Simulation summary

Calculations on orthorhombic Mg₂Ni₄Ga₃ (space group #64) with r²SCAN yield a V/N of 14 A^3/atom.

Calculations on hexagonal Zr₅Sn₃Sb (space group #193) with r²SCAN yield a V/N of 22 A^3/atom.

With r²SCAN, we obtain for Cs2Ac2PuO6 (space group C2/m) a V/N of 23 A^3/atom.

With r²SCAN, we obtain for triclinic Mg₃Ag₆Al₂ (space group #2) a V/N of 18 A^3/atom.

Calculations on monoclinic KNiAs (space group #12) with r²SCAN+rVV10 yield a V/N of 24 A^3/atom.

Calculations on hexagonal SrPdZn (space group #187) with r²SCAN yield a V/N of 24 A^3/atom.

Calculations on triclinic C₁₀H₁₈O₄ (space group #2) with r²SCAN+rVV10 yield a V/N of 8 A^3/atom. When it is measured, the volume is 8.50 Å³/atom (90 K, diffraction).

With r²SCAN, we obtain for orthorhombic K₂Ga₂As₂O₇ (space group #44) a V/N of 18 A^3/atom.

With r²SCAN+rVV10, we obtain for Na2Li3TlI6 (space group C2/m) a V/N of 31 A^3/atom.

Calculations on monoclinic C₁₀H₁₀V (space group #14) with r²SCAN+rVV10 yield a V/N of 9 A^3/atom. When it is measured, the volume is 9.88 Å³/atom (108 K, diffraction).

With r²SCAN+U, we obtain for tetragonal Na₂CaNpF₈ (space group #119) a V/N of 13 A^3/atom.

Calculations on Y4NBr3Cl2 (space group C2/m) with r²SCAN+rVV10 yield a V/N of 24 A^3/atom.

With r²SCAN, we obtain for triclinic Li₃Pu₂Cl₈ (space group #2) a V/N of 24 A^3/atom.

With r²SCAN+rVV10, we obtain for CsAg2NbCl8 (space group P-1) a V/N of 29 A^3/atom.

With r²SCAN+rVV10, we obtain for tetragonal AgSn₂Bi (space group #123) a V/N of 25 A^3/atom.

Calculations on tetragonal Cu₂AuSbSe₄ (space group #121) with r²SCAN yield a V/N of 24 A^3/atom.